2H-TaS2 (space group P63/mmc) by HSE06+D3(BJ) => volume 18.0 Å³/atom; vs measured: volume = 19.18 Å³/atom (diffraction)
K2BrCl (space group P4/mmm), 1 + 1 superlattice by PBEsol => volume 32.9 Å³/atom
orthorhombic LaCuHg2 (space group Cmcm, orthorhombic) by r2SCAN => volume 23.6 Å³/atom
anatase-type zirconia by CHGNet 0.3.0 (machine-learned potential) => volume 14.9 Å³/atom; vs measured: ZrO2 (P21/c): volume = 11.72 Å³/atom (diffraction)
monoclinic LaTaO4 (lanthanum tantalate) (space group P2/c, monoclinic) by r2SCAN => volume 13.8 Å³/atom; vs measured: LaTaO4 (Cmc21): volume = 13.63 Å³/atom (diffraction)
tetragonal BaSr3In4P4 (space group I4mm, tetragonal) by HISS => volume 30.2 Å³/atom
orthorhombic Pd3Sn (space group Pmmn, orthorhombic) by MACE-MPA-0 (machine-learned potential) => volume 16.5 Å³/atom; vs measured: Pd3Sn (Pm-3m): volume = 15.61 Å³/atom (diffraction)
cubic Ni3Li (space group Pm-3m, cubic) by SCAN+rVV10 => volume 10.3 Å³/atom
monoclinic Pd2NiPtSi2 (space group P21/m, monoclinic), superlattice with a 2 + 2 repeat by PBEsol => volume 13.6 Å³/atom
tetragonal Cu2PdAuSn2 (space group I4mm, tetragonal), superlattice with a 1 + 1 repeat by PBEsol => volume 17.0 Å³/atom
GeAs (space group I4mm) by PET-OMat-S (machine-learned potential) => volume 21.2 Å³/atom
tetragonal Hg2SnGeAs2P2 (space group P-4, tetragonal), superlattice with a 2 + 2 repeat by r2SCAN => volume 25.4 Å³/atom